Simulation summary

UHf₃C₄ (100) surface (Pm-3m) | r²SCAN | adsorption energy of whole NH3 in r2SCAN: -0.71 eV
PdAlO4 (I41md) | r²SCAN | density: 5.60 g/cm³ | energy above competing phases: 101 meV/atom | cohesive energy: 4.68 eV/atom | states at Fermi level: 0.13 per eV per atom
TaSe (R-3m) | r²SCAN+rVV10 | bulk modulus: 59 GPa
Mo₅N₆ (P6₃/mcm) | DFT-LDA | bulk modulus: 348 GPa
HfTi₂N₂ (010) surface (Immm) | r²SCAN | work function: 3.06 eV
Bi₂MgTe₄ (Fd-3m) | r²SCAN+rVV10 | bulk modulus: 42 GPa
BaLaLuReSiO₃ (001) surface (P4/nmm) | r²SCAN | surface energy: 0.72 J/m²
CuMg2InTe4 (I-4) | derived from HSE06, and from the study of doping limits (r²SCAN+rVV10, against HSE06's band edges) | span between the two doping limits: 0.72 eV
ReSi₃P₃ (R3m) | HSE | calculated band gap: 0.81 eV
LiFeB4 (Pbam), no spin | r²SCAN | shear modulus: 132 GPa | Young's modulus: 322 GPa
La₃Mg₃HfTaO₁₂ (Fddd) | r²SCAN | net moment: 0.00 μB per atom
Ni₃Ru₂Al₆ (Immm) | r²SCAN | density: 6.21 g/cm³ | energy above competing phases: 38 meV/atom | cohesive energy: 5.07 eV/atom | states at Fermi level: 0.30 per eV per atom
HfSnO₄ (Amm2) | HSE | calculated least direct gap: 3.25 eV | calculated band gap with spin-orbit coupling: 3.26 eV
Ag₇CuF₄ (P3m1) | a learned potential, on a structure that the potential relaxed and DFT didn't | volume by a learned potential, on a structure that it relaxed and DFT didn't: 14.00 Å³ per atom | formation energy by a learned potential, on a structure that it relaxed and DFT didn't: -0.712 eV per atom | energy above rivals by a learned potential, on a structure that it relaxed and DFT didn't: 112 meV per atom
ZnBe₄PoTe₄ (R3m) | r²SCAN+rVV10 | volume: 24.1 Å³ per atom
Fe₂Pt₄Si (P4/mmm) | r²SCAN | volume: 14.6 Å³ per atom
B4 magnesium sulfide | GW (G0W0 from r²SCAN) | calculated band gap: 5.56 eV
Na3Ga2(PO4)3 (Ia-3d), element: Na | r²SCAN | binding energy of the loosest Na atom: 5.49 eV | voltage for the loosest Na atom: 5.49 V | volume that the loosest Na atom takes up: 0.7 Å³ | change of the cell's net moment with one Na atom removed: 1 μB | voltage at which the first Na leaves: 5.49 V
monoclinic Gd2O3 (C2/m) | r²SCAN | volume: 14.5 Å³ per atom [measured: Gd2O3 (Ia-3): volume 15.80 Å³/atom (293 K, diffraction)]
MoSi2O7 (P2/c) | r²SCAN+U+rVV10 | density: 3.63 g/cm³ | energy above competing phases: 174 meV/atom
Tl₂Hf₂O₅ (P-1) | r²SCAN | volume: 16.5 Å³ per atom
germanium disulfide (101) surface (I-42d) | r²SCAN (remark: may be polar) | surface energy: 0.23 J/m²
Ca5Te3 (P4/nmm) | r²SCAN+rVV10 | net moment: 0.01 μB per atom
Nd2Zr2O7 (Fd-3m) | r²SCAN | bulk modulus: 176 GPa [measured: bulk modulus 140 GPa (powder, high-pressure X-ray diffraction)]